DFT results

ZnCo₃Y₄ [Pmm2, No. 25], (010) in-plane biaxial strain of +1%
functional: MACE-MPA-0 (machine-learned potential)
E_strain: 0.775 meV/atom
⟨σ_∥⟩ (tension positive): 0.596 GPa

CdI2-type SiS₂
functional: r2SCAN+D3(BJ)
elastic constant C33: 34.99 GPa
elastic constant C44: 10.21 GPa
isotropic Poisson ratio (VRH): 0.212

UGe₂ [Cmmm, No. 65]
functional: LDA
electronic DOS in a window of about ±0.2 eV centered on the Fermi energy: 1.758 states/eV per atom
DOS spin polarization near E_F: 51.50 %
largest local spin magnetic moment μ_spin: 1.164 μB
measured: ordered moment = 1.5 μB (orthorhombic, single crystal, for U)

zincblende BeTe, -1.2% axial strain in the [110] direction
functional: WC
m_e*: 0.35 m_0

GeSi₅ [R32, No. 155]
functional: r2SCAN
incompressibility: 93 GPa

CrPt4Au3 [I4/mmm]
functional: PBEsol
electronic DOS in a window of about ±0.2 eV centered on the Fermi energy: 0.771 states/eV per atom
DOS spin polarization near E_F: 25.30 %
largest local spin magnetic moment μ_spin: 2.720 μB

tetragonal WO₃ [P4/ncc, No. 130], +1.5% axial strain in the [001] direction
functional: r2SCAN
V/N: 13.7 Å3/atom
measured: unstrained WO3 (P4/ncc): volume = 13.74 Å³/atom (diffraction)

Mg₂SiO₄ [P-3m1, No. 164]
functional: PBEsol
cell parameter a: 5.940 Å
lattice parameter c: 4.792 Å
density: 3.192 g/cm³
average distance from each atom to its closest neighbor: 1.774 Å
measured: Mg2SiO4 (olivine, Pnma): density = 3.22 g/cm³

WCs₄O₅ [I4, No. 79]
functional: HSE06
V/N: 24.0 Å3/atom

C₂₆H₁₀F₂N₄S₂ [P-1, No. 2], at a pressure of 1 GPa
functional: HSE06+D3
first-shell H bond distance (max.): 1.083 Å
relative volume variation: -6.817 %

ZrVCrN₃ [P3m1, No. 156]
functional: WC
electronic DOS in a window of about ±0.2 eV centered on the Fermi energy: 0.449 states/eV per atom
DOS spin polarization near E_F: -8.02 %
largest local spin magnetic moment μ_spin: 2.027 μB

AlBaAsPO₈ [P3m1, No. 156], shear strain of +3.6% between the [1-100] and [0001] directions
functional: r2SCAN
average distance from each atom to its closest neighbor: 1.725 Å
d_min(As–first shell): 1.662 Å
first-shell As bond distance (max.): 1.674 Å

Cs₃SO₄F [I4/mcm, No. 140]
functional: MVS
m_e*: 0.43 m_0

Ta₂BaAs₂O₁₁ [R-3m, No. 166], shear strain of +4.5% between the [1-100] and [11-20] directions
functional: r2SCAN
m_e*: 0.68 m_0

Co₄Y₃As₄ [Immm, No. 71]
functional: HISS
calculated energy gap: 0.00 eV

Sc₆GeTe₃Se₂ [C2/m, No. 12]
functional: HSE06
electronic DOS in a window of about ±0.4 eV centered on the Fermi energy: 0.396 states/eV per atom